DFT results

According to r2SCAN, Sr₂Ti₂Sb₂OF₂ in I4/mmm (+0.75% biaxial strain parallel to (001)) (remark: without LO-TO splitting) has a top zone-centre optical mode of 441 cm-1.
According to Stillinger-Weber (force field), Cd₂Zn₂S₃Se in R3m (remark: without LO-TO splitting) has a top zone-centre optical mode of 431 cm-1.
At the rVV10 level, Zr2VS2Se4 in P3m1 shows a formation energy of -1.18 eV/atom.
According to HSE06, CsHSe in P2₁/m has an effective mass of electrons of 0.36 m₀.
According to BEEF-vdW, CoRu₅Sn₆ in C2/m has a net magnetic moment μ of 0.29 Bohr magnetons per atom.
At the HSE06 level, Pb₃O₄ in Pbam (+1% biaxial strain parallel to (001)) shows a cell volume per atom of 17.7 Å³ per atom. Experimentally, unstrained Pb3O4 (P42/mbc) has a volume of 18.20 Å³/atom (293 K, diffraction).
According to MACE-MPA-0 (machine-learned potential), CsSnI₃ in Cmcm has a cell volume per atom of 47.7 Å³ per atom. In experiments on CsSnI3 (Pnma), the volume is 43.59 Å³/atom (300 K, diffraction).
At the PBEsol level, Pb₃LaSe₄ in Cmmm shows a formation energy of -0.87 eV/atom.
According to SevenNet-0+D3(BJ) (machine-learned potential), NaScS₂ in R3̄m has a cell volume per atom of 19.4 Å³ per atom.
At the PBEsol level, YNi in P6₃/mmc shows a cell volume per atom of 20.0 Å³ per atom. Experiment gives YNi (Pnma) a volume of 20.34 Å³/atom (diffraction).
According to SevenNet-0 (machine-learned potential), ZrW₂ in P6₃/mmc (lattice fixed to that of TiW₂) has an elastic stiffness constant C44 of 40.56 GPa, a Poisson's ratio (Hill) of 0.423, a polycrystalline longitudinal sound velocity of 4.863 km s⁻¹, a polycrystalline transverse sound velocity of 1.779 km s⁻¹ and a Debye characteristic temperature from elastic data of 231.9 K.
At the rVV10 level, C₇H₇BrN₂S in P1̄ (at 1 GPa) shows a calculated direct band gap of 3.003 eV.